Ti2Bi (space group I4/mmm, tetragonal), +2% biaxial strain in the (100) plane / GGA-PBEsol / minimum optical phonon frequency ω_min at the Γ point (imaginary modes negative): 61.59 cm^-1
MgCd5S4Se2 (space group Cm, monoclinic) / LAK (remark: doubtful: it includes the strain energy of another functional's geometry) / E_form: -1.01 eV per atom
RbBe2F5 (space group C2, monoclinic) / TASK (remark: doubtful) / hole effective mass (harmonic mean over directions): 5.169 m₀
TaCo2In (space group Fm-3m, cubic) / r²SCAN / total magnetic moment per atom: 0.50 μB per atom
Al2BP3 (space group Imm2, orthorhombic), +0.75% biaxial strain in the (001) plane / DD-r²SCANH / calculated smallest direct gap: 1.988 eV
HfMoZrCN2 (space group Cmcm, orthorhombic) / PBEsol+DMFT / calculated energy band gap: 0.00 eV
Li4CaBi2 (space group R-3m, rhombohedral) / PET-OMat-S+D3(BJ) (machine-learned potential) (remark: without LO-TO splitting) / highest-frequency Γ mode without LO–TO splitting: 397 cm^-1
Al2PSb (space group R3m) / r²SCAN (remark: without LO-TO splitting) / highest-frequency Γ mode without LO–TO splitting: 435 cm^-1
HgZn3S3Se (space group P3m1, trigonal) / PET-OMAD-S (machine-learned potential) / minimum optical phonon frequency ω_min at the Γ point (imaginary modes negative): 29.08 cm^-1 / lattice thermal conductivity (κ_xx + κ_yy + κ_zz)/3 at 300 K: 2.960 W m-1 K-1 / in-plane (⊥ c) lattice thermal conductivity at 300 K: 3.739 W m-1 K-1 / lattice thermal conductivity κ_L along c at 300 K: 1.403 W m-1 K-1 / lattice thermal conductivity (κ_xx + κ_yy + κ_zz)/3 at 300 K with one isotope per element: 3.069 W m-1 K-1
KYSe2 (space group R3m) / GGA-PBEsol / calculated energy band gap: 1.88 eV
CuAl5 (space group P-3m1, trigonal) / r²SCAN / density: 3.635 g/cm^3 / mean NN distance: 2.693 Å / cell parameter a: 2.809 Å / lattice constant c: 13.26 Å / average distance from the Cu site to its 6 nearest neighbors: 2.576 Å
Ti5Mo3 (space group Im-3m, cubic) / LDA / bulk modulus: 179 GPa
zincblende boron arsenide, +1.12% shear strain between [110] and [001] / PET-OMat-S (machine-learned potential) / E_strain: 0.706 meV atom⁻¹ / stress in shear: 1.487 GPa
HfZr2NbN4 (space group I4/mmm, tetragonal) / PET-OMat-S (machine-learned potential) / shear modulus (VRH average): 119.2 GPa / isotropic Young's modulus in the Voigt–Reuss–Hill (VRH) scheme: 309.3 GPa / c11: 514.8 GPa / c12: 128.1 GPa / c13: 115.0 GPa / c33: 541.2 GPa
ZnInGaS3Te (space group P1, triclinic) / AM05 / calculated energy band gap: 1.39 eV
Zr3Cu4Si2 (space group P-62m, hexagonal) / PET-MAD-S 1.6 (machine-learned potential) / atomic volume: 15.4 Å^3/atom; vs observed: volume 15.55 Å³/atom (diffraction)